Calculated properties

Calculations on MgAl2GeO6 (No. 15) with r2SCAN meta-GGA yield a calculated minimum direct energy gap of 3.433 eV.
With GGA-PBEsol, we obtain for a rutile HfO2(001) slab (9.6 Å film) a calculated minimum direct energy gap of 4.014 eV. In the lab, bulk HfO2 (monoclinic, P21/c) shows a smallest direct gap of 5.61 eV (powder, 300 K, diffuse reflectance).
Calculations on a Si4CGe3(100) slab (No. 121) (10.5 Å film) with HSE06 hybrid DFT yield a calculated minimum direct energy gap of 0.550 eV.
Calculations on a sheet of ordered Sb2S0.5Te2.5 (No. 12) (2 layers) with rSCAN yield a calculated minimum direct energy gap of 0.542 eV.